{"formula": "NiNb2S5", "sg": "Cmcm, orthorhombic", "case": "-2.25% biaxial strain in the (010) plane", "xc": "PBE+D3(BJ)", "average volume per atom [Å³/atom]": 18.2}
{"formula": "Be2ZnCl6", "sg": "C222", "xc": "SevenNet-l3i5 (machine-learned potential)", "average volume per atom [Å³/atom]": 28.7}
{"formula": "orthorhombic iron(II) disulfide", "measured": "volume = 13.61 Å³/atom (diffraction)", "xc": "PET-OMat-S (machine-learned potential)", "average volume per atom [Å³/atom]": 13.6}
{"formula": "Hg2Ge", "sg": "I41/amd", "xc": "PET-OMat-S (machine-learned potential)", "remark": "doubtful", "average volume per atom [Å³/atom]": 24.2}
{"formula": "In4GaP3As2", "sg": "R3m, rhombohedral", "case": "-2.4% biaxial strain in the (0001) plane", "xc": "PET-MAD-S 1.6 (machine-learned potential)", "average volume per atom [Å³/atom]": 24.8}
{"formula": "TiMoS4", "sg": "P-6m2, hexagonal", "xc": "GFN1-xTB (tight binding)", "remark": "doubtful: it relaxed to a cell whose proportions differ from the given one's by over 8%", "average volume per atom [Å³/atom]": 17.6}
{"formula": "SrSnTi2O6", "sg": "P4/mmm, tetragonal", "xc": "PBEsol", "average volume per atom [Å³/atom]": 11.9}
{"formula": "wurtzite zinc(II) oxide", "case": "-0.5% uniaxial strain along [0001]", "measured": "unstrained ZnO (P63mc): volume = 11.90 Å³/atom (293 K, diffraction)", "xc": "Tersoff (force field)", "average volume per atom [Å³/atom]": 11.8}
{"formula": "TaRuIrCo", "sg": "Pmmm, orthorhombic", "case": "+0.8% uniaxial strain along [100]", "xc": "LDA", "average volume per atom [Å³/atom]": 13.4}
{"formula": "Nb3WC2", "sg": "Cm, monoclinic", "case": "+0.5% uniaxial strain along [001]", "xc": "PBEsol", "average volume per atom [Å³/atom]": 13.4}
{"formula": "layered LCO", "sg": "R-3m, rhombohedral", "case": "+1% biaxial strain in the (0001) plane", "measured": "unstrained LiCoO2 (R-3m): volume = 8.06 Å³/atom (diffraction)", "xc": "PBE", "average volume per atom [Å³/atom]": 8.3}
{"formula": "CoNi3Si8", "sg": "C2/m, monoclinic", "xc": "LDA", "average volume per atom [Å³/atom]": 12.4}
{"formula": "Sc2AgAl", "sg": "F-43m, cubic", "xc": "PET-MAD-S 1.6 (machine-learned potential)", "average volume per atom [Å³/atom]": 19.2}
{"formula": "WP2", "sg": "Cmc21", "measured": "volume = 14.64 Å³/atom (diffraction)", "xc": "MACE-MPA-0 (machine-learned potential)", "average volume per atom [Å³/atom]": 14.6}
{"formula": "ScB2N3", "sg": "C2/m, monoclinic", "xc": "PBEsol", "average volume per atom [Å³/atom]": 8.8}
{"formula": "Ba2Y2Ni4O11", "sg": "Cmmm", "xc": "PBE+U", "average volume per atom [Å³/atom]": 12.2}
{"formula": "ZrRuNiSi2", "sg": "I-4m2, tetragonal", "xc": "revPBE", "average volume per atom [Å³/atom]": 14.8}
{"formula": "SrPbTi2O6", "sg": "I-42m, tetragonal", "case": "+1.5% biaxial strain in the (001) plane", "xc": "PET-OMAD-S (machine-learned potential)", "remark": "doubtful", "average volume per atom [Å³/atom]": 12.1}
{"formula": "C15b MgCu4Sn", "xc": "PET-OMat-S (machine-learned potential)", "average volume per atom [Å³/atom]": 14.7}
{"formula": "PbZnSnSe4", "sg": "I-4, tetragonal", "case": "-1% uniaxial strain along [001]", "xc": "r2SCAN", "average volume per atom [Å³/atom]": 31.3}
{"formula": "B3 beryllium selenide", "case": "+2% uniaxial strain along [110]", "xc": "PET-OMAD-S (machine-learned potential)", "average volume per atom [Å³/atom]": 17.1}
{"formula": "L10 AgAu", "sg": "P4/mmm", "case": "+2% uniaxial strain along [100]", "xc": "EAM (force field)", "average volume per atom [Å³/atom]": 16.8}
{"formula": "NbW3S8", "sg": "Pmm2, orthorhombic", "case": "+3.6% biaxial strain in the (010) plane", "xc": "PBE+D3(BJ)", "average volume per atom [Å³/atom]": 18.8}
{"formula": "Ge3Si", "sg": "R-3m", "case": "+2% biaxial strain in the (0001) plane", "xc": "SevenNet-0 (machine-learned potential)", "average volume per atom [Å³/atom]": 23.2}